Computed values

TiPtGe (P-6m2, No. 187) by r²SCAN+rVV10 (remark: doubtful) → mean Fermi speed 2.763 10⁵ m/s
wurtzite-derived Mg2PN3, -1% biaxial strain in the (100) plane by HSE06 hybrid DFT → calculated bandgap 5.19 eV; vs experiment: unstrained Mg2PN3 (Cmc21): band gap 5.0 eV (powder, diffuse reflectance)
Cs2MgI3Cl (Immm, No. 71) by r2SCAN meta-GGA (remark: doubtful) → directionally averaged hole effective mass (harmonic mean) 4.231 m_0
Zr2Co2BiSb (P-4m2, No. 115), 1 + 1 superlattice by vdW-DF2 (remark: doubtful) → electron effective mass m* 1.71 m_0
SrNi2Si (R-3m) by PET-OMat-S (machine-learned potential) → G_VRH 32.39 GPa, Young's modulus (Voigt–Reuss–Hill average) 85.03 GPa, elastic stiffness coefficient c11 175.9 GPa, elastic stiffness coefficient c12 71.83 GPa, elastic stiffness coefficient c13 26.44 GPa, elastic stiffness coefficient c33 111.8 GPa
MgRh5 (R32, No. 155), at 6 GPa by GGA-PBEsol → calculated bandgap 0.00 eV
Ta3PtN (Pmmm, No. 47), on the lattice of V3PtN by r²SCAN+SOC → DOS near E_F (about ±0.2 eV) 0.553 states/eV per atom
Ti2Au2CuZnAl2 (P-4m2) by r2SCAN meta-GGA → calculated bandgap 0.00 eV
ZnZr3N (Pmmm, No. 47) by MACE-MPA-0 (machine-learned potential) (remark: without LO-TO splitting) → ω_max(Γ) 478 cm^-1
RbBa2TaO5 (Immm, No. 71) by r²SCAN+D3(BJ) → lowest optical phonon frequency at Γ (imaginary shown as negative) 60.71 cm^-1, relative permittivity ε_r (electronic contribution, averaged over directions) 3.875, direction-averaged n(0) 1.968
LaAgCdP2 (P3m1, No. 156) by GGA-PBEsol → bulk modulus 83 GPa
YSbO4 (P21/c, No. 14) by r2SCAN meta-GGA → formation enthalpy -2.58 eV per atom